First-principles data

orthorhombic BaHgS2 (Pmc21)
functional: r2SCAN+rVV10
crystallographic density D_x: 6.01 g/cm³
E_hull (compound itself excluded from the hull): -24 meV atom⁻¹
cohesive energy of the solid: 3.68 eV per atom
experiment: density 5.92 g/cm³ (measured density)

Cs3Ac2Cl9 (P321)
functional: GGA-PBE
magnetic moment: 0.0 Bohr magnetons per atom

hexagonal Zr2BiAs (P63/mmc)
functional: r²SCAN
incompressibility: 107 GPa

monoclinic HgVS2 (P2/c)
functional: r²SCAN
maximum local moment m_max: 1.17 Bohr magnetons
absolute value of the spin polarization at E_F: 82 %

cubic CsAu2As (Fd-3m)
functional: HSEsol
magnetic moment: 0.0 Bohr magnetons per atom

tetragonal CsH4F5 (I41/a)
functional: r²SCAN
crystallographic density D_x: 2.49 g/cm³
E_hull (compound itself excluded from the hull): -2 meV atom⁻¹
cohesive energy of the solid: 3.44 eV per atom

NiCo2O3 (P-3m1)
functional: r2SCAN+rVV10
maximum local moment m_max: 2.50 Bohr magnetons
spontaneous magnetization: 0.00 T
lowest energy among non-FM spin configurations, referenced to FM: -129 meV per magnetic atom

Na2CuAs (Cmcm)
functional: HSE
computed smallest valence-to-conduction band separation at the same k-point: 1.39 eV

cubic EuRu4Sb12 (Im-3)
functional: r²SCAN
remark: the magnetic order is undecided
maximum local moment m_max: 6.87 Bohr magnetons
spontaneous magnetization: 0.18 T
absolute value of the spin polarization at E_F: 28 %
lowest energy among non-FM spin configurations, referenced to FM: 4 meV per magnetic atom
experiment: saturation moment per atom 0.365 μB (filled skutterudite, polycrystal, 2.1 K, saturated above 1 T)

rhombohedral EuSiF6 (R-3)
functional: r²SCAN
computed smallest valence-to-conduction band separation at the same k-point: 1.59 eV

niggliite (PtSn)
functional: rev-vdW-DF2
mean atomic volume: 21 Å3/atom
experiment: volume 19.81 Å³/atom (diffraction)

hexagonal MoSe2 (P63/mmc)
functional: HSE06+D3
computed band gap E_g: 1.1 eV
experiment: band gap 1.1 eV (2H, indirect, bulk)

rhombohedral RhPSe (R3)
functional: r²SCAN
formation energy: -0.8 eV per atom

tetragonal Ni11Ge2Te4 (P4mm)
functional: r2SCAN+rVV10
formation energy: -0.2 eV per atom

cubic Cs2HfF6 (Fm-3m)
functional: DD-r2SCANH with spin-orbit coupling
computed band gap E_g: 13.1 eV

TlBiTe2 (R-3m)
functional: r2SCAN+rVV10
crystallographic density D_x: 8.00 g/cm³
E_hull (compound itself excluded from the hull): -36 meV atom⁻¹
cohesive energy of the solid: 2.82 eV per atom
experiment: density 8.15 g/cm³ (X-ray density)

cubic Cs3Bi (Fm-3m)
functional: a fit to the RPA's screening (on r2SCAN's bands)
inverse screening length μ: 1.05 Å⁻¹

monoclinic TaSe2 (C2/m)
functional: GGA-PBE
mean atomic volume: 26 Å3/atom
experiment: TaSe2 (P63/mmc): volume 21.67 Å³/atom (diffraction)

monoclinic Li5MnCl7 (P2/m)
functional: r2SCAN+U+rVV10
remark: the magnetic order is undecided
maximum local moment m_max: 4.49 Bohr magnetons
spontaneous magnetization: 0.24 T
lowest energy among non-FM spin configurations, referenced to FM: 0.0 meV per magnetic atom

SrBeAsF (P4/nmm)
functional: r²SCAN
shear elastic modulus: 42 GPa
Young's modulus E: 105 GPa

tetragonal LaAgSb2 (P4/nmm)
functional: r2SCAN+rVV10
formation energy: -0.9 eV per atom

W2HgAs (P4/nmm)
functional: r2SCAN+rVV10
magnetic moment: 0.0 Bohr magnetons per atom

tetragonal KBrF (I4/mmm)
functional: r2SCAN+rVV10
crystallographic density D_x: 3.31 g/cm³
E_hull (compound itself excluded from the hull): -7 meV atom⁻¹
cohesive energy of the solid: 3.08 eV per atom

cubic SrSiN2 (Fd-3m)
functional: HSE
computed band gap E_g: 1.3 eV
experiment: SrSiN2 (P21/c): optical gap 4.2 eV (roughly, at an unstated temperature)

monoclinic RbLiHfO3 (C2/m)
functional: r2SCANh
magnetic moment: 0.0 Bohr magnetons per atom

tetragonal Hg2GeSe4 (I-4)
functional: HSE
computed smallest valence-to-conduction band separation at the same k-point: 1.24 eV
experiment: band gap 1.17 eV (low-temperature tetragonal)

trigonal K2SO4 (P-3m1)
functional: r2SCAN+rVV10
incompressibility: 35 GPa

cubic CsRb2LuCl6 (Fm-3m)
functional: r2SCAN0
formation energy: -2.4 eV per atom

tetragonal Zr4Ta2N3 (P4mm)
functional: a learned potential, which relaxed it where DFT didn't
volume of the structure optimised with an ML potential alone: 14.51 Å3/atom
ML-potential formation energy at its own relaxed geometry: -1.242 eV per atom
distance to the convex hull for the structure optimised solely with a machine-learnt potential: 60 meV atom⁻¹

orthorhombic NiCrO4 (Cmcm)
functional: r2SCAN+U
computed smallest valence-to-conduction band separation at the same k-point: 2.22 eV

rock salt GeTe
functional: r²SCAN
mean atomic volume: 27 Å3/atom
experiment: volume 27.16 Å³/atom (diffraction)

Hf9Re4B (P63/mmc)
functional: r²SCAN
mean atomic volume: 19 Å3/atom